* Mo1 S2 Se2 Ta1 [P3m1], +3% equibiaxial strain in (0001), other strain components zero: PBE+D3(BJ) mean nearest-neighbour distance 2.513 Å, shortest S nearest-neighbour distance 2.449 Å, d_max from S to its first coordination shell 2.471 Å
* Sr2SbNbO6 [I4/m]: revTPSS formation enthalpy -2.4 eV/atom
* β′-AgZn [Pm-3m]: r2SCAN+D3(BJ) average DOS within approximately ±0.2 eV of the Fermi level 0.230 states/eV per atom, Fermi velocity averaged over the Fermi surface 14.79 10⁵ m/s
* ordered Ga0.25In0.25Al0.5N [P4/mmm], under 4 GPa pressure: GLLB-SC (remark: doubtful) me* 0.30 m_0
* Nb1 O4 Ti1 [Pca21], -3.6% equibiaxial strain in (100), other strain components zero: GGA-PBEsol net magnetization 0.0 μ_B/atom
* ordered In0.75Ga0.125Al0.125N [P3m1], ε = -4.5% along [0001], all other strain components zero: HSE06@PBE calculated lowest direct band-gap energy E_dir 1.562 eV
* Bi1 In3 O6 [R3], (11-20) biaxial strain, ε = +2%: GGA-PBEsol strain energy Es 5.830 meV atom⁻¹, average in-plane normal stress (+ tensile, − compressive) 3.576 GPa
* Mg1 Mn1 O1 S1 [Cm]: GGA-PBEsol largest atomic spin magnetic moment 4.033 Bohr magnetons
* magnesium nitride chloride [R-3m], +4.5% shear, axes [11-20] and [1-100]: LDA (remark: doubtful) hole effective mass (harmonic mean over directions) 0.651 m_0
* NiCu4 [R-3m], +1.2% shear strain between [1-100] and [0001]: MACE-MPA-0 (machine-learned potential) strain energy Es 0.234 meV atom⁻¹, shear stress 0.528 GPa
* Fe3 Y1 [R-3m]: GGA-PBE average DOS within approximately ±0.4 eV of the Fermi level 1.012 states/eV per atom, electron spin polarization in an energy window around EF -18.16 %, largest atomic spin magnetic moment 2.221 Bohr magnetons [experiment: ordered moment = 1.77 μB (polycrystal, for Fe, 2 K, mean over Fe sites)]
* ordered In0.4Ga0.2Al0.4Sb [Imm2]: GGA-PBEsol formation enthalpy -0.1 eV/atom
* ordered Hf0.5Ti0.5Se2 [P-3m1]: r²SCAN average DOS within approximately ±0.2 eV of the Fermi level 0.111 states/eV per atom
* ordered WS1.5Se0.5, freestanding sheet, uniaxially strained by +0.5% along a shortest lattice vector: GGA-PBEsol lattice parameter a 3.193 Å, unit-cell parameter b 5.492 Å, mean nearest-neighbour distance 2.418 Å, geometric thickness (center to center of the outermost atoms) 3.286 Å, shortest W nearest-neighbour distance 2.391 Å, d_max from W to its first coordination shell 2.525 Å
* F4 Mn1 Ni1 [Cmmm], (001) biaxial strain, ε = +1%: GGA-PBEsol me* 2.43 m_0
* ordered In0.25Ga0.25Al0.5P [P3m1]: HSE calculated band gap 2.0 eV
* Bi1 Na1 O8 Ti4 [R3m]: SevenNet-0 (machine-learned potential) volume 12 Å3/atom
* tin monoselenide, freestanding sheet: GGA-PBE electron affinity (EA) 3.4 eV
* Na5FeF8 [R-3m]: PBE+U lattice parameter a 6.572 Å, c lattice constant 16.70 Å
* In2GaAlSb4 [P-4m2]: SevenNet-l3i5 (machine-learned potential) bulk modulus B0 36 GPa
* RuW2NbO8 [Cmmm], at 3 GPa: PET-MAD-S 1.6 (machine-learned potential) volume 11 Å3/atom
* Co3 Fe2 Pt1 [Cmmm], (100) biaxial strain, ε = +0.8%: GGA-PBEsol volume 12 Å3/atom
* ordered CsCl0.5Br0.5 [P4/mmm], (001) biaxial strain, ε = +1.2%: LDA (remark: without LO-TO splitting) top zone-centre optical mode 134 cm⁻¹
* ordered SnSi1.5Ge0.5Sb4 [Pm]: r²SCAN average DOS within approximately ±0.4 eV of the Fermi level 0.276 states/eV per atom
* Mg1 Ni1 O2 [R-3m]: GGA-PBEsol volume 9 Å3/atom
* Bi1 K1 O6 Pb2 [I-42m]: r²SCAN (remark: doubtful) hole effective mass (harmonic mean over directions) 2.541 m_0
* orthorhombic barium bromide: GGA-PBEsol static relative permittivity 11
* alpha-silicon nitride, uniaxial strain ε = -2% along [1-100]: r²SCAN strain energy Es 4.821 meV atom⁻¹, uniaxial tensile stress (negative in compression) -7.271 GPa
* nickel monoboride [P63/mmc], (0001) biaxial strain, ε = +3%: GGA-PBEsol lattice parameter a 3.443 Å, c lattice constant 3.339 Å, mass per unit volume 6.733 g/cm³, mean nearest-neighbour distance 1.913 Å, shortest Ni nearest-neighbour distance 2.156 Å, d_max from Ni to its first coordination shell 2.156 Å [experiment: unstrained NiB (CrB type, Cmcm): density = 7.13 g/cm³]
* 2H-copper scandium oxide, (0001) biaxial strain, ε = -2%: PET-OMat-S (machine-learned potential) volume 13 Å3/atom [experiment: unstrained CuScO2 (P63/mmc): volume = 12.74 Å³/atom (290 K, diffraction)]
* quartz-type gallium orthophosphate, (0001) biaxial strain, ε = +1.2%: LDA volume 13 Å3/atom [experiment: unstrained GaPO4 (P3121): volume = 12.60 Å³/atom (173 K, diffraction)]
* Al2 N1 P1 [P3m1]: GGA-PBE formation enthalpy -0.7 eV/atom